A15 Ta / PBEsol / cell volume per atom: 18 Å³ per atom [lab value: Ta (P-421m): volume 18.41 Å³/atom (diffraction)]
ZnAl₂Se₄ (zinc aluminum selenide) (space group I4̄) / DD-r2SCANH / theoretical band gap E_g: 3.8 eV [lab value: band gap 3.68 eV (single crystal, 10 K, direct, from A exciton series limit, E||c, excitonic reflection spectra)]
intermetallic MgPdCuGa (space group F4̄3m) / HSE06 (remark: without LO-TO splitting) / highest Γ-point phonon frequency: 277 1/cm
Sr₆AgN (strontium silver nitride) (space group C2/m) / MS-B86bl (remark: doubtful: it includes the strain energy of another functional's geometry) / E_f: -0.2 eV atom⁻¹
CsRb4AgO2Te (space group P4/mmm) / r2SCAN / conduction-band effective mass: 0.64 m_0
KAlC₂O₆ (space group R3̄) / PBEsol / cell volume per atom: 11 Å³ per atom
Al₂AsSb (space group P3m1), biaxial ε_∥ = -1%, (0001) plane / r2SCAN / theoretical smallest valence-to-conduction band gap at the same k-point: 0.822 eV
Sr3InO (space group Pm-3m) / rev-vdW-DF2 / cell volume per atom: 28 Å³ per atom
Cd₂SiS₄ (space group I4̄2m), uniaxial strain ∥ [100]: +3%, transverse dimensions constant / r2SCANh / theoretical band gap E_g: 3.1 eV
Na₅H₄Cl (space group Immm) / SOGGA / Debye temperature Θ_D from the average sound velocity: 427.4 K
RbKAgSb (rubidium potassium silver antimonide) (space group Ama2) / MACE-MPA-0 (machine-learned potential) / cell volume per atom: 37 Å³ per atom
intermetallic MgScAgNi (space group F4̄3m), lattice parameters set to MgScPdNi values / LDA / average DOS within approximately ±0.2 eV of the Fermi level: 0.670 states/eV per atom / ⟨v_F⟩: 5.420 10⁵ m/s / highest spin moment of any atom: 0.000 μB